crystal & symmetry & case & theory & remark & result & measured \\
\hline
VNiF & No. 160 & - & revPBE & - & density of states within about 0.2 eV of the Fermi level 0.972 states/eV per atom; mean Fermi velocity 2.591 10⁵ m/s & - \\
Sn$_{5}$PbS$_{4}$Se$_{2}$ & No. 38 & - & DFT-PBEsol & - & volume 24.9 Å³/atom & - \\
wurtzite magnesium selenide (10-10) & - & film thickness 11.0 Å & HSE06@PBE & - & calculated band gap 3.59 eV & bulk MgSe (zinc blende, F-43m): band gap 4.05 eV (300 K) \\
BeSiP2 & R3m & (11-20) surface, 10.8 Å film & WC & - & ionization energy 5.28 eV & - \\
NiAl (nickel monoaluminide) & No. 198 & (001) face, film thickness 4.6 Å & PW91 & - & work function 4.53 eV & NiAl (CsCl structure (B2), Pm-3m): work function 4.81 eV ((110) face, photoemission low-energy cutoff) \\
In3Al2P2As3 & Cm & - & DFT-PBE & - & lattice constant a 7.224 Å; lattice constant b 4.172 Å; lattice constant c 17.25 Å & - \\
gamma-copper iodide (110) & No. 216 & film thickness 14.8 Å & DFT-PBEsol & - & electron affinity 3.13 eV & CuI (F-43m): electron affinity 2.1 eV \\
tetragonal silver thiogallate & - & V$_\text{Ag}^{0}$, cell size N$_{atoms}$ = 32 & DFT-r2SCAN & - & largest spin moment on one atom 0.049 μB & - \\
wurtzite indium antimonide (11-20) & No. 186 & film thickness 4.6 Å & rev-vdW-DF2 & doubtful: it includes the strain energy of another functional's geometry & surface energy 0.39 J/m2 & - \\
antifluorite lithium oxide (111) & - & film thickness 13.2 Å & DFT-r2SCAN & - & mean distance to the nearest neighbour 1.964 Å; distance between the film's outermost nuclei 11.74 Å; shortest distance between two atoms 1.957 Å & - \\
WAu & No. 221 & - & EAM (force field) & doubtful: the cell and its end members may not have kept one structure & energy of mixing from W and Au in the Im-3m structure 669.9 meV/atom & - \\
ordered Ga$_{0.5}$Al$_{0.5}$Sb$_{0.5}$As$_{0.5}$ & No. 24 & - & PBEsol+D3(BJ) & - & hole mass (harmonic mean over directions) 0.097 m_e & - \\
NiTi2 & Fm-3m & - & PET-OMat-S (machine-learned potential) & - & formation energy 0.05 eV/atom & NiTi2 (Fd-3m): formation enthalpy -20 kcal/mol (298 K) \\
ordered GaAs$_{0.6}$Sb$_{0.4}$ & No. 8 & - & DFT-PBE & - & density 5.188 g/cm³; mean distance to the nearest neighbour 2.530 Å; lattice constant a 13.90 Å; lattice constant b 4.205 Å; lattice constant c 10.29 Å; β of the conventional cell 119.6 ° & - \\
delafossite copper indium oxide (11-20) & No. 166 & film thickness 6.6 Å & DFT-PBEsol & - & ionization energy 4.77 eV & - \\
Ba2LaTaO6 & C2/m & - & DFT-PBEsol & - & formation energy -3.17 eV/atom & - \\
ordered AlP$_{0.75}$As$_{0.25}$ & No. 38 & Al$_\text{As}^{0}$, cell size N$_{atoms}$ = 32 & DFT-HSE06 & doubtful: the moment doesn't fit the electron count, so bands are partly filled on this k-mesh & net spin moment of the cell 1 μB; largest spin moment on one atom 0.088 μB & - \\
B3 titanium carbide (110) & - & film thickness 11.7 Å & DFT-PBE & - & mean distance to the nearest neighbour 2.010 Å; distance between the film's outermost nuclei 9.902 Å; shortest distance between two atoms 1.977 Å & - \\
ZnHgTi2O4Cl4 & - & sheet & DFT (LDA) & doubtful & ionization energy 7.71 eV & - \\
ordered Ge$_{1.5}$Sn$_{1.5}$N$_{4}$ & No. 5 & V$_\text{N}^{0}$ (site 3 of 4), cell size N$_{atoms}$ = 28 & DFT-HSE06 & doubtful & net spin moment of the cell 0.250 μB; largest spin moment on one atom 0.068 μB & - \\
rock salt zirconium nitride & No. 225 & - & rSCAN & - & density of states within about 0.4 eV of the Fermi level 0.328 states/eV per atom & - \\
PtSi$_{4}$ & No. 125 & Si$_\text{Pt}^{0}$, cell size N$_{atoms}$ = 40 & DFT-PBE & - & mean outward shift of the defect site's first shell of neighbours 0.092 Å; largest shift of a host atom 0.103 Å & - \\
VS (vanadium monosulfide) & No. 62 & (001) face, film thickness 11.4 Å & DFT-PBEsol & - & work function 4.53 eV & - \\
Li$_{2}$Au$_{5}$ (100) & No. 12 & film thickness 9.4 Å & PW91 & doubtful: it includes the strain energy of another functional's geometry & surface energy 0.52 J/m2 & - \\
MgZn$_{2}$Te$_{3}$ & No. 156 & - & HSE06@PBE & - & calculated widest gap near the Fermi level 2.237 eV; calculated gap between filled and empty levels 2.237 eV & - \\
InGaNSb & No. 160 & Cd$_\text{Ga}$, 1 out of 7 & DFT-PBE & - & lattice constant a 3.901 Å; lattice constant c 20.55 Å; mean distance from the doped site to its nearest neighbour 2.169 Å; change in volume per atom 0.418 % & - \\
Ta$_{6}$NbRu$_{5}$Cu$_{2}$ & No. 6 & Ru$_\text{Cu}^{0}$ (13-fold site), 28-atom cell, chemical potentials of the pure elements & DFT-r2SCAN & doubtful: it includes the strain energy of another functional's geometry & formation energy -1.04 eV & - \\
3R-molybdenum disulphide & - & 2D sheet, 2-layer & DFT-HSE06 & doubtful: the step to a band edge, which was taken from another method's bands, may not hold here & calculated band gap 1.80 eV & - \\
vacancy-ordered double perovskite cesium tellurium chloride (111) & No. 225 & film thickness 6.2 Å & DFT-PBEsol & - & ionization energy 6.13 eV & - \\
TaNbN2 & P-6m2 & (11-20) surface, 5.9 Å film & DFT-PBE & - & work function 3.94 eV & - \\
Ti2CN & R-3m & (10-10) surface, 4.3 Å film & DFT-PBEsol & - & surface energy 3.64 J/m2 & - \\
WMoC & P21/c & (001) surface, 9.1 Å film & DFT (LDA) & - & calculated band gap 0.00 eV & - \\